Task: estimate the DFT-r2SCAN result for Li2AuSn in F-43m, No. 216 (+1.2% biaxial strain in the (111) plane).
Answer: V/N 17.3 Å³/atom
Experimentally, unstrained Li2AuSn (F-43m) has a volume of 16.68 Å³/atom (diffraction).

Q: What does DFT-PBEsol give for IrCo in R-3m, No. 166?
A: The near-Fermi-level density of states (DOS, window half-width ≈ 0.4 eV) is 1.289 states/eV per atom and the largest on-site spin moment is 1.449 μ_B.

Q: What does r2SCAN+rVV10 give for Sr2RuO4 in Fmmm, No. 69 (remark: doubtful: it includes the strain energy of another functional's geometry)?
A: The enthalpy of formation is -2.42 eV/atom.

Q: What does DFT-r2SCAN give for HgBe3S2Se2 in Pmm2 (+1% biaxial strain in the (010) plane)?
A: The first-shell Be bond distance (max.) is 2.254 Å and the strain perpendicular to the (010) plane is -0.613 %.

Q: What does WC give for Al5P4As in Imm2, No. 44 (-2% uniaxial strain along [100])?
A: The conduction-band effective mass is 0.32 m_0.

Task: estimate the PET-OMAD-S (machine-learned potential) result for InAl2N2As in Imm2, No. 44.
Answer: isotropic shear modulus μ (Hill approximation) 42.59 GPa and isotropic Young's modulus in the Voigt–Reuss–Hill (VRH) scheme 114.3 GPa

Task: estimate the PET-MAD-S 1.6 (machine-learned potential) result for Co2Al5 in P63/mmc (+2.4% biaxial strain in the (0001) plane).
Answer: V/N 14.0 Å³/atom
In the lab, unstrained Co2Al5 (P63/mmc) shows a volume of 13.67 Å³/atom (diffraction).

Q: What does HSE06@PBE give for m-ZrO2 (+1.5% uniaxial strain along [010])?
A: The computed band gap Eg is 5.61 eV.
Measurements on unstrained ZrO2 (monoclinic, P21/c) find a band gap of 5.83 eV (direct).